At the DFT-r2SCAN level, WTaGe2Si2 (Amm2) shows a calculated energy gap of 0.00 eV.
According to PET-OMat-S (machine-learned potential), Al2CuNi (P-6m2) has an average volume per atom of 13.0 A^3/atom.
At the SevenNet-l3i5 (machine-learned potential) level, SbFeO3 (R3m) shows an average volume per atom of 13.6 A^3/atom.
At the DFT-PBEsol level, TiHfGeSi3 (C2) ([100] axis strained uniaxially by +0.5%) shows a longest Ge–X distance (X = first-shell neighbor) of 3.311 Å and a mean ε_trans of -0.086 %.
At the r²SCAN+rVV10 level, NbMoN2 (P-3m1) (+1% biaxial strain in the (0001) plane) shows a density of states within about 0.2 eV of the Fermi energy of 0.399 states/eV per atom and a mean Fermi velocity ⟨vF⟩ of 5.886 10⁵ m/s.
Experiment gives Au (Fm-3m) a C44 of 42 GPa (cubic, single crystal, 296.5 K). According to rev-vdW-DF2, gold (Au) has an elastic modulus C44 of 32.87 GPa.
At the PET-MAD-S 1.6 (machine-learned potential) level, Nb3TaSi3Ge (Pm) ([001] axis strained uniaxially by +2.4%) (remark: doubtful: it relaxed to a cell whose proportions differ from the given one's by over 8%) shows an elastic strain energy of 3.183 meV/atom and a stress along the uniaxial loading direction (positive for tension) of 2.919 GPa.
At the PET-MAD-S 1.6+D3(BJ) (machine-learned potential) level, Bi2Sb2Se3Te3 (Cm) (at a pressure of 3 GPa) shows a wavenumber of the lowest-lying optical phonon at the Brillouin zone centre (negative if imaginary) of 35.73 cm^-1.
At the MACE-MPA-0 (machine-learned potential) level, antiperovskite PtCr3N ((111)-plane biaxial strain: +3.6%) shows an elastic strain energy of 22.97 meV/atom and a mean in-plane normal stress in the tension-positive convention of 8.707 GPa.
According to DFT-PBEsol, B2NSb (R3m) (remark: doubtful: it includes the strain energy of another functional's geometry) has a formation energy per atom of 0.59 eV/atom.
At the DFT-r2SCAN level, β-Fe2PO5 (I41/amd) (+1% uniaxial strain along [110], other dimensions held) shows a magnetic moment of 0.00 μB per atom.
At the PW91 level, Mg3Zn5O8 (Pm) (+1% uniaxial strain along [001]) shows an average electron effective mass of 0.24 mₑ.
Experimentally, unstrained TaSi2 (P6422) has a volume of 14.47 Å³/atom (diffraction). At the MACE-MPA-0 (machine-learned potential) level, hexagonal tantalum disilicide ((11-20)-plane biaxial strain: -2.25%) shows an average volume per atom of 14.0 A^3/atom.
At the PET-MAD-S 1.6 (machine-learned potential) level, Zn4SeTe3 (R3m) shows an average volume per atom of 27.1 A^3/atom.
At the DFT-r2SCAN level, orthorhombic SZO (Pnma) ([010] axis strained uniaxially by -2%) shows an elastic strain energy of 4.545 meV/atom and a stress along the uniaxial loading direction (positive for tension) of -5.127 GPa.
At the DFT-r2SCAN level, W3SiC4 (P-43m) (remark: doubtful: it includes the strain energy of another functional's geometry) shows a formation energy per atom of 0.45 eV/atom.
According to DFT-r2SCAN, NiHfGe (F-43m) has an average volume per atom of 16.4 A^3/atom.
According to MACE-MPA-0 (machine-learned potential), Mg5S3Se2 (R3m) has an average volume per atom of 24.8 A^3/atom.
At the rev-vdW-DF2 level, HfMoSe3Te (P3m1) shows a lattice parameter along the a axis of 3.480 Å, a c of 13.42 Å, a crystallographic density Dx of 7.540 g/cm3, a ⟨dNN⟩ of 2.646 Å, a shortest Hf–X distance (X in the first shell) of 2.614 Å and a longest Hf–X distance (X = first-shell neighbor) of 2.906 Å.
At the MACE-MPA-0 (machine-learned potential) level, TiNb2HfC4 (C2/m) (remark: without LO-TO splitting) shows a highest Γ-point phonon frequency of 694 cm^-1.
According to vdW-DF-cx, W3TaS7Te (Cm) has a formation energy per atom of -0.99 eV/atom.
In the lab, Pt3Y (Pm-3m) shows a = 4.075 Å (ordered Cu3Au type). According to DFT-PBEsol, L12 Pt3Y (Pm-3m) has a crystallographic density Dx of 16.71 g/cm3, a ⟨dNN⟩ of 2.872 Å, a lattice parameter along the a axis of 4.061 Å and a mean distance between the yttrium site and the 12 closest atoms of 2.872 Å.
When HfB2 (P6/mmm) is measured, the density is 11.2 g/cm³ (AlB2 type, X-ray density) and a = 3.142, c = 3.476 Å. At the DFT-PBEsol level, AlB2-type hafnium diboride (P6/mmm) shows a crystallographic density Dx of 11.38 g/cm3, a ⟨dNN⟩ of 2.036 Å, a lattice parameter along the a axis of 3.127 Å, a c of 3.447 Å and a mean distance between the hafnium site and the 12 closest atoms of 2.496 Å.
At the PBE+U level, Eu3RhZn10 (Pmmm) shows an average volume per atom of 21.5 A^3/atom.